## AgInSb2 (P-6m2)
r2SCAN meta-GGA results
density: 7.309 g/cm³
mean distance to the nearest neighbour: 2.937 Å
lattice constant a: 4.434 Å
lattice constant c: 12.44 Å
mean distance from the Sb site to its 6 nearest neighbours: 3.003 Å

## rhombohedral Al₃FeY₂ (R3̄m)
r²SCAN+rVV10 results
net magnetic moment: 0.41 μB/atom

## cubic BaCl₂ (Fm3̄m)
TPSS results
volume: 33.1 Å³/atom
lab value: volume 32.95 Å³/atom (diffraction)

## cubic Li₃Sb, +2.4% biaxial strain in the (111) plane
DFT (PBE) results
remark: without LO-TO splitting
highest zone-center phonon frequency: 333 cm-1

## Ga₂ScSb₃Te₉, freestanding sheet
DFT (PBEsol) results
remark: doubtful
work function: 5.14 eV

## rhombohedral ZrHfCSe (R3m), -2.4% biaxial strain in the (0001) plane
DFT (PBEsol) results
energy relative to the unstrained cell: 18.71 meV/atom
mean in-plane stress, positive in tension: -7.824 GPa

## orthorhombic Al₂Y₂GeSi (Amm2), at 8 GPa
optB88-vdW results
density of states within about 0.2 eV of the Fermi level: 0.268 states/eV per atom

## orthorhombic NiPdSi₂ (Pmc2₁)
DFT (PBE) results
volume: 13.6 Å³/atom

## rhombohedral MnCdSe₂ (R3̄m), +0.75% uniaxial strain along [0001]
DFT (PBE) results
volume: 21.9 Å³/atom

## Fe4Co5Pt (Cmmm)
PET-OMat-S (machine-learned potential) results
formation energy: 0.04 eV/atom

## Sb₂SSeI₂, freestanding sheet
PBEsol+D3(BJ) results
ionization energy: 5.85 eV

## cubic CaCNi₃ (Pm3̄m)
DFT-LDA results
net magnetic moment: 0.00 μB/atom

## Ti2WNiSi4 (Pm)
DFT (PBE) results
density of states within about 0.2 eV of the Fermi level: 0.474 states/eV per atom

## tetragonal SnNa₄S₄ (P4̄2₁c), -2% uniaxial strain along [110]
PET-OMAD-S (machine-learned potential) results
energy relative to the unstrained cell: 1.042 meV/atom
uniaxial stress, positive in tension: -0.702 GPa

## Bi₅SbSeTe₈, freestanding sheet, +2% biaxial strain in its plane
MS2 results
mean electron effective mass: 0.09 m_e

## InAgCs₂Cl₆ double perovskite (Fm3̄m), +4.5% biaxial strain in the (001) plane
PBE0@PBE results
calculated smallest direct gap: 3.005 eV